Calculated properties

formula & symmetry & system & method & remark & result & observed \\
\hline
cubic LaInO3 & - & - & HSE06+BSE & doubtful & binding energy of the lowest direct exciton 0.456 eV; energy of the lowest bright exciton 3.061 eV & - \\
Bi4Sc4Se8TeS3 & Pm, no. 6 & - & rev-vdW-DF2 & - & hole mass (harmonic mean over directions) 0.552 m_e & - \\
Ru2NiAl3 & P4/mmm, no. 123 & +0.8% uniaxial strain along [001] & DFT-PBEsol & - & volume 12.8 Å³ per atom & - \\
NiPt2Cu4 & R3m, no. 160 & - & DFT (LDA) & - & density of states within about 0.2 eV of the Fermi level 0.800 states/eV per atom; spin polarisation near the Fermi level -32.65 %; largest spin moment on one atom 0.495 μB & - \\
CaUO4 & R-3m & - & DFT-r2SCAN & - & volume 12.7 Å³ per atom & - \\
RbAgC2 & P42/mmc, no. 131 & - & SevenNet-0 (machine-learned potential) & - & shear modulus (Hill average) 12.58 GPa; Young's modulus (Hill average) 32.51 GPa; elastic constant C11 146.5 GPa; elastic constant C12 2.52 GPa; elastic constant C13 4.99 GPa; elastic constant C33 16.72 GPa & - \\
BSb & P42/mnm, no. 136 & +3.6% shear strain between [110] and [001] & TASK & - & hole mass (harmonic mean over directions) 0.242 m_e & - \\
Pd3Se4 & Fd-3m, no. 227 & on the lattice of Mn3Se4 & MS2 & - & theoretical band gap 0.00 eV & - \\
RbCd2Zn2As3 & P-4m2, no. 115 & - & WC & - & theoretical smallest direct gap 0.166 eV & - \\
C6H7FO3 & P1, no. 1 & - & mBEEF & - & mean electron effective mass 1.84 electron masses & - \\
PtAl4Ge & P4/mmm, no. 123 & - & PET-OMat-S (machine-learned potential) & - & bulk modulus 86 GPa & - \\
Lu2SnO & P4/nmm & +4.5% uniaxial strain along [110] & DFT-r2SCAN & - & mean transverse strain -0.632 % & - \\
AgAlGeO4 & I-4, no. 82 & +2.4% biaxial strain in the (001) plane, other dimensions held & DFT-r2SCAN & - & energy relative to the unstrained cell 7.363 meV/atom; mean in-plane stress, positive in tension 3.511 GPa & - \\
Ta2Cr2AlC3 & P63/mmc & -0.5% biaxial strain in the (0001) plane & PET-OMat-S (machine-learned potential) & - & energy relative to the unstrained cell 0.862 meV/atom; mean in-plane stress, positive in tension -2.396 GPa & - \\
Ni5RuAl6 & Cmmm, no. 65 & - & DFT-PBEsol & - & elastic Debye temperature 449.0 K & - \\
Pd4Au5 & C2/m, no. 12 & - & EAM (force field) & - & volume 16.0 Å³ per atom & - \\
boron carbide (B13C2) & - & - & BLYP & - & volume 7.6 Å³ per atom & - \\
Ba2SnSeS6 & Pmn21, no. 31 & - & LAK & doubtful: it includes the strain energy of another functional's geometry & formation energy -1.06 eV per atom & - \\
HgCuBrI & P3m1, no. 156 & - & WC & - & density of states within about 0.2 eV of the Fermi level 0.869 states/eV per atom; mean Fermi velocity 2.084 10⁵ m/s & - \\
NaBa3Ta2O9 & P-3m1, no. 164 & - & BEEF-vdW & doubtful: it includes the strain energy of another functional's geometry & formation energy -2.84 eV per atom & - \\
Pb3O4 & Pbam, no. 55 & -1% biaxial strain in the (001) plane & r²SCAN+rVV10 & - & hole mass (harmonic mean over directions) 0.417 m_e; energy relative to the unstrained cell 1.118 meV/atom; mean in-plane stress, positive in tension -1.121 GPa & - \\
alpha-TeO2 & P41212 & +1% biaxial strain in the (001) plane & SCAN+rVV10 & - & volume 14.7 Å³ per atom & unstrained TeO2 (P41212): volume 14.70 Å³/atom (diffraction) \\
C7H4BrNS & P21, no. 4 & at 4.5 GPa & optB88-vdW & - & hole mass (harmonic mean over directions) 2.027 m_e & - \\
HgCd4Te5 & R3m, no. 160 & - & r²SCAN+rVV10 & - & theoretical band gap 0.64 eV & HgCd4Te5 (alloy, F-43m): band gap 1.05 eV (300 K, optical transmission) \\
La4ZnAg2In & R-3m & - & DFT-PBEsol & - & formation energy -0.30 eV per atom & - \\
ScMn2Zn4 & I4/mmm, no. 139 & - & DFT-PBEsol & not the ground state; without LO-TO splitting & highest zone-center phonon frequency 291 cm⁻¹ & - \\
CrHfF6 & I4/mmm, no. 139 & spins ferromagnetic & HSEsol & - & theoretical band gap 3.65 eV & - \\
Ca2RuPtO6 & C2/m, no. 12 & - & PET-OMat-S (machine-learned potential) & - & volume 11.6 Å³ per atom & - \\
ZnCdSe4 & P21/c & - & CHGNet 0.3.0+D3(BJ) (machine-learned potential) & - & volume 22.2 Å³ per atom & - \\
BrF5 & Cmc21 & - & r²SCAN+D3(BJ) & doubtful: two programs disagree under rev-vdW-DF2 & volume 14.3 Å³ per atom & - \\
ZrGaZn2 & I4/mmm, no. 139 & - & DFT-PBEsol & - & volume 16.5 Å³ per atom & - \\
Ti3TaCd2C2 & P3m1, no. 156 & on the lattice of Ti3TaIn2C2 & DFT (LDA) & - & density of states within about 0.2 eV of the Fermi level 0.643 states/eV per atom & - \\